Computed values

At the HSE12 level, strontium sulfide (SrS2) (I4/mcm) (external pressure of 1.5 GPa) shows a calculated bandgap of 2.74 eV. As measured, SrS2 (C2/c) has a band gap of 2.47 eV (nanostructure, diffuse reflectance). According to PBEsol, Ni5AuSn6 (R-3) (at 4 GPa) has an electronic density of states near the Fermi level (within about 0.4 eV) of 0.458 states/eV per atom. According to HSE06, magnesiocoulsonite (MgV2O4) (biaxial ε_∥ = +2%, (001) plane) (remark: not the ground state) has a net magnetization of 0.57 μ_B/atom. According to r²SCAN+D3(BJ), ZrS2Br2 (C2/m) (biaxial ε_∥ = -1%, (001) plane) has a lowest ω_opt(Γ) (< 0 if imaginary) of 65.54 cm^-1. According to HISS, gold cadmium aluminum telluride (AuCdAlTe3) (Cm) has a conduction-band effective mass of 0.11 m0. At the HSE06 level, Gd6Ga2CO (Fm-3m) shows a calculated bandgap of 0.00 eV. At the PBEsol level, the Ni-Ta compound NiTa (P4/nmm) shows an average volume per atom of 14.1 Å^3/atom. At the PBEsol level, LaYMo2B2N2 (P4mm) shows a C33 of 387.6 GPa, a C44 of 96.40 GPa and a Voigt-Reuss-Hill Poisson ratio ν_VRH of 0.306.